First-principles data

Ba-Sc-In compound BaSc4In5 in #123; r²SCAN; single-crystal elastic constant C11 61.9 GPa; single-crystal elastic constant C12 56.1 GPa; single-crystal elastic constant C13 48.7 GPa; single-crystal elastic constant C33 84.3 GPa; single-crystal elastic constant C44 48.9 GPa; single-crystal elastic constant C66 51.2 GPa
uranium plutonium oxide (UPu6O12) in #148; r2SCAN+U; U local moment 1.00 μ_B
Sr2Ni3GaGe4 in P-4m2; r²SCAN; number of 4s electrons per germanium atom in filled states 1.5; mean energy of the filled germanium 4s states measured from the Fermi level -8.71 eV; number of 4p electrons per germanium atom in filled states 3.2; mean energy of the filled germanium 4p states measured from the Fermi level -3.06 eV
Ca3P2F in C2/c; r²SCAN; single-crystal elastic constant C11 80.9 GPa; single-crystal elastic constant C12 33.1 GPa; single-crystal elastic constant C13 23.4 GPa; single-crystal elastic constant C22 68.7 GPa; single-crystal elastic constant C23 22.8 GPa; single-crystal elastic constant C33 106 GPa
C14H8AuFeN7 in #12; r2SCAN+rVV10 shifted to the HSE06 gap; nc(589 nm) 2.02; index of refraction for b-polarized light (589 nm) 2.07; refractive index at 589 nm normal to the bc plane 2.32
calcium metavanadate in #162; r²SCAN; modulus of elasticity in shear 46.6 GPa; Young's modulus (Y) 124 GPa; Poisson ratio 0.33; volumetric mass density 3.75 g cm⁻³; bulk modulus (K) 111 GPa; universal anisotropy index (5G_V/GR + KV/KR − 6) 2.3; vs experimental value: CaV2O6 (C2/m): bulk modulus = 49.1 GPa (powder, high-pressure synchrotron X-ray diffraction)
Mg2VNi3Sb3 in Cc; r²SCAN; EFG tensor eigenvalue Vzz for V -1.14 ×10²¹ V/m²; V-site field-gradient asymmetry parameter 0.40; unsigned quadrupole coupling constant (QCC) of V 1.43 MHz; highest zero-field quadrupole resonance frequency of the V nuclei 0.301 MHz
rubidium sodium neptunium oxide (RbNa2Np2O7) in #139; r²SCAN; electron band mass 2.80 m₀
Ca-La-Ga compound CaLaGa2 in #38; r²SCAN; absorptive part ε2 of the interband dielectric function averaged from 800 to 2500 nm 24
La-Y-Ni-Al compound LaYNi2Al4 in #38; r²SCAN; closest Ni–Al contact distance 2.43 Å; closest Y–Ni contact distance 2.92 Å; closest La–Ni contact distance 2.95 Å
NaC2N3 in #14; r2SCAN shifted to the HSE06 gap; static index of refraction (electronic only) 1.81; ε∞ 3.28; n at 589 nm 1.86; double refraction at long wavelengths 0.410; birefringence value (Δn) at λ = 589 nm 0.455; Abbe's number 21; vs experimental value: refractive index = 1.489 (single crystal, at 589 nm, middle principal value)
C9H11NOS in P-1; r2SCAN+rVV10; unsigned quadrupole coupling constant (QCC) of N 3.75 MHz; highest zero-field quadrupole resonance frequency of the N nuclei 3.17 MHz; EFG tensor eigenvalue Vzz for S 20.3 ×10²¹ V/m²; S-site field-gradient asymmetry parameter 0.72; unsigned quadrupole coupling constant (QCC) of S 34.1 MHz; highest zero-field quadrupole resonance frequency of the S nuclei 18.4 MHz
cesium copper hafnium fluoride (Cs2Cu3HfF12) in #166; r2SCAN+U; unsigned on-site spin magnetic moment (Cu, w/ SOC) 0.80 μ_B
CdPdH2F8 in #12; r2SCAN+rVV10; EFG tensor eigenvalue Vzz for Cd -10.2 ×10²¹ V/m²; Cd-site field-gradient asymmetry parameter 0.14; EFG tensor eigenvalue Vzz for H 2.25 ×10²¹ V/m²; H-site field-gradient asymmetry parameter 0.07; unsigned quadrupole coupling constant (QCC) of H 0.156 MHz; highest zero-field quadrupole resonance frequency of the H nuclei 0.120 MHz
lanthanum silver gallium telluride (La2AgGaTe5) in #36; r2SCAN+rVV10; effective hole mass along the crystallographic c axis 0.74 m₀; effective mass of holes in the a direction 0.82 m₀; effective hole mass parallel to b 1.8 m₀
Ni3Mo2O8(SeO3) in #2; r2SCAN+U; effective hole mass along a direction 11 degrees from the crystallographic b axis 1.6 m₀; effective hole mass 4° away from the [1−11] direction 4.7 m₀; effective hole mass 27° away from the [10−1] direction 43 m₀
ZnGe2VO6 in #14; HSE; calculated Eg 1.04 eV
TaMoFe in P4/nmm; r²SCAN; real part of the dielectric function at 633 nm 4.5; ε″(633 nm) 29
Sr2Ni4GeP3 in #99; r²SCAN; imaginary part of the interband dielectric function at 3 eV 6.1; imaginary part of the interband dielectric function at 5 eV 6.6
iron plutonium fluoride (FePuF5) in #15; r2SCAN+U shifted to the HSE06 gap; direct optical absorption onset E_onset at 1 μm⁻¹ 4.23 eV; calculated onset–gap separation (E_onset − E_gap) 0.81 eV; direct optical absorption onset E_onset at 10 μm⁻¹ 6.52 eV; coefficient of direct absorption for 589 nm light 0.00 per μm; limiting efficiency of a 0.5-micrometre-thick solar cell based on the direct absorption spectrum 0.1 %
Ti-Co-Cu compound TiCo2Cu in #225; r²SCAN; unscreened Drude plasma frequency ħω_p 3.96 eV; energy of the lowest plasmon mode 14.18 eV; absorptance averaged over the solar spectrum in the opaque limit 40 %; luminous transmittance of a 10 nm thick film 19 %; absorptive part ε2 of the interband dielectric function averaged from 800 to 2500 nm 43
scandium platinum arsenide (Sc2PtAs) in #38; r²SCAN; D(EF) with spin-orbit interaction 0.35 per eV per atom
Zr-Cr compound ZrCr2 in #141; r²SCAN; dNN(Cr–Cr) 2.57 Å; closest Zr–Cr contact distance 2.93 Å
Ga-Al compound Ga2Al in #123; r²SCAN; bulk elastic modulus 60 GPa